PbZnSSe (space group P3m1) | PET-OMat-S (machine-learned potential) (remark: without LO-TO splitting) | highest-frequency Γ mode without LO–TO splitting: 277 cm⁻¹
cubic Laves phase ZrV2, under biaxial strain of +2.4% in the (001) plane, other dimensions fixed | DFT-PBEsol (remark: without LO-TO splitting) | highest-frequency Γ mode without LO–TO splitting: 219 cm⁻¹
hexagonal-diamond Ge, uniaxially strained by +0.5% along [11-20] | Tersoff (force field) (remark: without LO-TO splitting) | highest-frequency Γ mode without LO–TO splitting: 330 cm⁻¹ [measured: unstrained Ge (4-layer polytype, P63/mmc): highest zone-centre phonon = 299 cm⁻¹ (powder, Raman)]
BN (space group Fmm2, orthorhombic) | DFT (LDA) (remark: without LO-TO splitting) | highest-frequency Γ mode without LO–TO splitting: 1380 cm⁻¹ [measured: BN (hexagonal, AA' stacking, P63/mmc): highest zone-centre phonon = 1366 cm⁻¹ (Raman spectroscopy)]
zinc blende BP (space group F-43m, cubic), under biaxial strain of +3% in the (001) plane, other dimensions fixed | GFN1-xTB (tight binding) (remark: without LO-TO splitting) | highest-frequency Γ mode without LO–TO splitting: 737 cm⁻¹ [measured: unstrained BP (zinc blende, F-43m): highest zone-centre phonon = 794 cm⁻¹ (300 K, Raman scattering)]
ordered HgSe0.75S0.25 (space group P-43m, cubic) | rev-vdW-DF2 (remark: without LO-TO splitting) | highest-frequency Γ mode without LO–TO splitting: 225 cm⁻¹
rhombohedral BiFeO3 (space group R3c, rhombohedral), under an applied pressure of 7.5 GPa | DFT-r2SCAN (remark: without LO-TO splitting) | highest-frequency Γ mode without LO–TO splitting: 666 cm⁻¹ [measured: BiFeO3 (R3c) at ambient pressure: highest zone-centre phonon = 598.84 cm⁻¹ (E mode, highest Raman-active mode)]
YTiSi (space group P4/nmm, tetragonal) | DFT-r2SCAN (remark: doubtful: the cells may be in different spin or electronic states, so their differences needn't come from the stated change; without LO-TO splitting) | highest-frequency Γ mode without LO–TO splitting: 318 cm⁻¹
ordered CdS0.4Se0.2Te0.4 (space group R3m, rhombohedral), -2.25% strain along the [0001] axis, no transverse cell relaxation | Stillinger-Weber (force field) (remark: without LO-TO splitting) | highest-frequency Γ mode without LO–TO splitting: 356 cm⁻¹
Al2Se3 (space group R3) | DFT-PBEsol (remark: without LO-TO splitting) | highest-frequency Γ mode without LO–TO splitting: 455 cm⁻¹
In3Ga (space group Cmmm), at 3 GPa | PET-OMat-S (machine-learned potential) (remark: without LO-TO splitting) | highest-frequency Γ mode without LO–TO splitting: 136 cm⁻¹
InS (space group R3m, rhombohedral), fixed InSe cell | PBE+D3(BJ) (remark: without LO-TO splitting) | highest-frequency Γ mode without LO–TO splitting: 260 cm⁻¹ [measured: unstrained InS (Pnnm): highest zone-centre phonon = 317.6 cm⁻¹ (single crystal, 300 K, Raman scattering)]
KAlZr2O6 (space group Amm2, orthorhombic) | SevenNet-0 (machine-learned potential) (remark: without LO-TO splitting) | highest-frequency Γ mode without LO–TO splitting: 830 cm⁻¹
SnS2 (space group Fd-3m, cubic) | PET-OMat-S (machine-learned potential) (remark: without LO-TO splitting) | highest-frequency Γ mode without LO–TO splitting: 306 cm⁻¹ [measured: SnS2 (P-3m1): highest zone-centre phonon = 339 cm⁻¹ (single crystal, room-temperature far-infrared reflectivity)]
Bi2Te3, freestanding sheet | PET-OMat-S (machine-learned potential) (remark: without LO-TO splitting) | highest-frequency Γ mode without LO–TO splitting: 137 cm⁻¹
Pt2NiAg2Cu7 (space group Pmmm, orthorhombic) | EAM (force field) (remark: without LO-TO splitting) | highest-frequency Γ mode without LO–TO splitting: 249 cm⁻¹
cubic LaAlO3 (space group Pm-3m) | PET-OMAD-S (machine-learned potential) (remark: without LO-TO splitting) | highest-frequency Γ mode without LO–TO splitting: 651 cm⁻¹
fluorite-type CoSi2 | DFT-PBEsol (remark: without LO-TO splitting) | highest-frequency Γ mode without LO–TO splitting: 345 cm⁻¹
ordered Hg0.5Mg0.5Se0.5Te0.5 (space group Pmm2, orthorhombic) | PET-OMAD-S (machine-learned potential) (remark: without LO-TO splitting) | highest-frequency Γ mode without LO–TO splitting: 269 cm⁻¹
CdZnAsI (space group R3m, rhombohedral), -2% (0001) biaxial strain | DFT-PBEsol (remark: without LO-TO splitting) | highest-frequency Γ mode without LO–TO splitting: 258 cm⁻¹
SnSi5 (space group P3m1, trigonal) | PET-MAD-S 1.6 (machine-learned potential) (remark: without LO-TO splitting) | highest-frequency Γ mode without LO–TO splitting: 494 cm⁻¹
CsCNS (space group Pnma, orthorhombic), +1.2% shear, axes [010] and [001] | DFT-PBEsol (remark: without LO-TO splitting) | highest-frequency Γ mode without LO–TO splitting: 2068 cm⁻¹
B2 FeCo (space group Pm-3m) | DFT-PBEsol (remark: without LO-TO splitting) | highest-frequency Γ mode without LO–TO splitting: 258 cm⁻¹
CaCdO2 (space group P4/mmm), +3.6% biaxial strain in the (001) plane | LAK (remark: without LO-TO splitting) | highest-frequency Γ mode without LO–TO splitting: 440 cm⁻¹